Comparing methods with experiment: lattice constant a

K2Ni12As7 (P-6). Calculations give 9.533 Å with PBE. Measurements give 9.429 Å (diffraction).

Ti3Sb (I4/mcm). Calculations give 10.54 Å with r2SCAN. Experiment gives 10.465 Å (D8_m).

BaAl2Ge2 (I4/mmm). Calculations give 4.248 Å with PBEsol. Measurements give 4.185 Å (diffraction).

alpha-MnS (Fm-3m). Calculations give 5.169 Å with r2SCAN, 5.206 Å with HSE06, 5.206 Å with PBE0, 5.209 Å with RPBE, 5.151 Å with HSEsol, 5.134 Å with optB88-vdW, 5.132 Å with PBE and 4.8 Å with LDA. Experiment gives 5.222 Å (powder, X-ray diffraction).